DFT results

Calculations on geikielite (MgTiO₃) with r2SCAN+U yield a shear elastic modulus of 96 GPa and a Young's modulus of elasticity of 243 GPa.
Calculations on PdPtTe3 (R-3m) with r2SCAN+rVV10 yield a heat of formation of -0.36 eV per atom.
Calculations on the (100) face of OsSe₂ (Pa3̄) with PET-MAD yield a MLIP molecular adsorption energy of CH₄ (MLIP-relaxed structures) of -0.35 eV.
With DFT (r2SCAN), we obtain for Sc5Rh2In4 (Pbam) a volume per atom of 20.5 A^3/atom.
With r2SCAN+U+rVV10, we obtain for the (111) face of CuMnVO₄ (Cmcm) an E_surf of 0.94 J/m².
Calculations on SmOI (P4/nmm) with HSE06+D3 yield a ρ of 6.94 g/cm³ and an energy above the convex hull of competing phases of -192 meV per atom.
With r2SCAN+rVV10, we obtain for Tl₅Ag₄Te₄ (C2/m) a B0 of 28 GPa.
Calculations on LaLuO3 (Pnma) with hybrid DFT (HSE06) yield a calculated bandgap energy of 6.39 eV. When LaLuO3 (Pnma) is measured, the optical gap is 5.6 eV (at an unstated temperature, on a single crystal).